DFT results

Task: estimate the HSE result for Rb2I3BrF2 [Cmcm] (Amm2 order with 50% unlike pairs).
Answer: density 3.914 g/cm³, mean distance to the nearest neighbour 2.564 Å, lattice constant a 8.516 Å, lattice constant b 15.84 Å and lattice constant c 8.421 Å

Q: What does PBEsol+DMFT give for T′-phase lanthanum cuprate?
A: The largest lasting moment of a d shell in the paramagnet is 0.165 μB, the largest instantaneous moment of a d shell is 0.741 μB and the mass enhancement of the quasiparticles is 1.532.

Task: estimate the r²SCAN result for Y<sub>4</sub>AuAsSe<sub>2</sub> [#65].
Answer: density of states within about 0.4 eV of the Fermi level 0.504 states/eV per atom and energy relative to the P2/m order -11.36 meV/atom

Task: estimate the HSE06+D3(BJ) result for C<sub>12</sub>H<sub>12</sub>O<sub>4</sub> [#12].
Answer: calculated band gap 6.11 eV

Q: What does r²SCAN give for Cs2PdF6 [Fm-3m] (on the lattice of Fr2PdF6)?
A: The electron effective mass is 3.67 m_e.

Task: estimate the r²SCAN result for Mo<sub>16</sub>AgAu [#12] (uniaxial strain ε = -0.8% along [100]).
Answer: lattice constant a 9.942 Å, lattice constant b 9.561 Å, lattice constant c 6.337 Å, density 10.69 g/cm³, mean distance to the nearest neighbour 2.681 Å and shortest distance from Ag to its first shell of neighbours 2.809 Å

Q: What does GGA-PBEsol give for MgCu2SiSe4 [Pmn21]?
A: The volume is 21.6 Å³/atom.
Measurements on MgCu2SiSe4 (Pmn21) find a volume of 21.98 Å³/atom (293 K, diffraction).

Q: What does WC give for V<sub>5</sub>Pd [#12]?
A: The density of states within about 0.2 eV of the Fermi level is 0.941 states/eV per atom.

Q: What does AM05 give for Co<sub>4</sub>PtPd<sub>2</sub>Ni<sub>3</sub> [#99] (P = 20 GPa)?
A: The magnetic moment is 0.96 μB/atom.

Q: What does r²SCAN give for PdCo<sub>3</sub>Ni<sub>4</sub>Ge<sub>4</sub> [#156] (remark: doubtful: the cells may be in different spin or electronic states, so their differences needn't come from the stated change)?
A: The density of states within about 0.4 eV of the Fermi level is 0.734 states/eV per atom.

Task: estimate the AM05 result for Cr2Fe [Cmcm].
Answer: magnetic moment 0.57 μB/atom

Q: What does HSE give for half-Heusler ZrPdPb?
A: The density is 10.18 g/cm³, the mean distance to the nearest neighbour is 2.778 Å, the lattice constant a is 6.416 Å and the mean distance from the Zr site to its 4 nearest neighbours is 2.778 Å.